Q: What does PET-OMat-S+D3(BJ) (machine-learned potential) give for Sb₂S₃ in #12?
A: The formation energy is -0.3 eV per atom.
In experiments on Sb2S3 (Pnma), the formation enthalpy is -151.7 kJ/mol, or -0.3145 eV/atom (298 K, EMF of concentration cells).

Task: estimate the rVV10 result for ordered W₀.₅Mo₀.₅O₃ in #6 (-1.2% uniaxial strain along [010]).
Answer: energy relative to the unstrained cell 1.354 meV/atom and uniaxial stress, positive in tension -2.732 GPa

Task: estimate the PBE+rVV10L result for Pb2TiVO6 in P4/mmm.
Answer: calculated band gap 0.0 eV

Task: estimate the PBE result for NbZrO₄ in #18 (remark: doubtful: a missing or small moment may come from starting with too little spin, or none).
Answer: density of states within about 0.4 eV of the Fermi level 0.478 states/eV per atom

Task: estimate the PBEsol result for AlH3 in R-3c (+2% uniaxial strain along [0001]) (remark: without LO-TO splitting).
Answer: highest zone-center phonon frequency 1917 cm⁻¹

Q: What does PBEsol give for ordered In₀.₂₅Ga₀.₂₅Al₀.₅N in #156?
A: The lattice constant a is 3.227 Å, the lattice constant c is 10.56 Å, the density is 5.138 g/cm³ and the mean distance to the nearest neighbour is 1.930 Å.

Q: What does HSE06@PBE give for ordered Hf₀.₆Zr₀.₄Se₂ in #164 (+0.5% biaxial strain in the (0001) plane)?
A: The calculated smallest direct gap is 1.985 eV.

Q: What does PBE give for PbMgCa₂Ge₂ in #115 (+2.4% biaxial strain in the (110) plane, other dimensions held)?
A: The energy relative to the unstrained cell is 8.796 meV/atom and the mean in-plane stress, positive in tension is 1.928 GPa.